isotropic Eliashberg theory in PBEsol run on YCu2 (Imma) finished: superconducting temperature by isotropic Eliashberg theory = 0.1 K
isotropic Eliashberg theory in r2SCAN run on YPd5As (P4/mmm) finished: superconducting temperature by isotropic Eliashberg theory = 0.0 K
isotropic Eliashberg theory in r2SCAN run on Sc4P3Se (Cmmm) finished: superconducting temperature by isotropic Eliashberg theory = 0.0 K
isotropic Eliashberg theory in PBEsol run on trigonal barium disilicide (P-3m1) finished: superconducting temperature by isotropic Eliashberg theory = 0.4 K [expt.: superconducting temperature 6.8 K (at the onset, from the electrical resistivity)]
isotropic Eliashberg theory in r2SCAN run on Mo2C (Pbcn) finished: superconducting temperature by isotropic Eliashberg theory = 6.3 K [expt.: superconducting temperature 4 K (orthorhombic)]
isotropic Eliashberg theory in r2SCAN run on Nb2Ge (I4/mcm), spin-orbit: if heavy finished: superconducting temperature by isotropic Eliashberg theory = 5.3 K [expt.: Nb2Ge (phase not stated): superconducting temperature 1.9 K]
isotropic Eliashberg theory in r2SCAN run on ordered Mg2In2.5Ga0.5 (P-1) finished: superconducting temperature by isotropic Eliashberg theory = 1.6 K
isotropic Eliashberg theory in r2SCAN run on Sc3IrB7 (Cmcm) finished: superconducting temperature by isotropic Eliashberg theory = 0.0 K